How well do first-principles methods describe B2 YRh (Pm-3m)?

Volume
- calculated, PBE0: 19.83 Å³/atom
- calculated, HSE06: 19.83 Å³/atom
- calculated, rev-vdW-DF2: 19.74 Å³/atom
- calculated, PET-OMat-S (machine-learned potential): 20.21 Å³/atom
- calculated, r2SCAN+rVV10: 19.69 Å³/atom
- calculated, PBEsol: 19.35 Å³/atom
- calculated, LDA: 18.84 Å³/atom
- calculated, OFR2: 19.54 Å³/atom
- calculated, rVV10: 20.61 Å³/atom
- calculated, r2SCAN: 19.94 Å³/atom
- calculated, MACE-MPA-0 (a learned potential that was trained on PBE), at its own relaxed structure and not DFT's: 20.35 Å³/atom
- calculated, PBE: 20.25 Å³/atom
- calculated, RPBE: 20.75 Å³/atom
- calculated, B3LYP: 20.58 Å³/atom
- expt.: 19.77 Å³/atom (diffraction)

Lattice constant a
- calculated, HSE06+D3: 3.351 Å
- calculated, PBE0: 3.41 Å
- calculated, BLYP: 3.483 Å
- calculated, PBEsol: 3.383 Å
- calculated, r2SCAN: 3.416 Å
- calculated, LDA: 3.351 Å
- calculated, r2SCANh: 3.413 Å
- calculated, SCAN: 3.403 Å
- calculated, MS2: 3.409 Å
- calculated, PBE: 3.434 Å
- calculated, revTPSS: 3.398 Å
- calculated, r2SCAN+D4: 3.405 Å
- calculated, revPBE: 3.455 Å
- calculated, HSE06: 3.41 Å
- expt.: 3.409 Å
- expt.: 3.41 Å (CsCl type, 298 K)

Formation energy
- calculated, r2SCAN: -0.874 eV/atom
- calculated, BEEF-vdW, with its ensemble's spread: -0.884 eV/atom
- calculated, LAK: -0.86 eV/atom
- calculated, PBE: -0.833 eV/atom
- calculated, PBEsol: -0.805 eV/atom
- calculated, SCAN: -0.93 eV/atom
- calculated, PBE0: -1.042 eV/atom
- calculated, PET-MAD-S 1.6 (machine-learned potential): -0.909 eV/atom
- calculated, rev-vdW-DF2: -0.863 eV/atom
- calculated, MACE-MPA-0 (machine-learned potential): -0.85 eV/atom
- calculated, vdW-DF-cx: -0.836 eV/atom
- calculated, MS2: -0.764 eV/atom
- calculated, PBE+D3: -0.84 eV/atom
- calculated, HSE06: -1.014 eV/atom
- expt.: -152 kJ/mol, or -0.789 eV/atom (formation enthalpy, 298 K, high temperature calorimetry)
- expt.: -152.2 kJ/mol, or -0.7887 eV/atom (formation enthalpy, powder, direct synthesis calorimetry at 1473 K)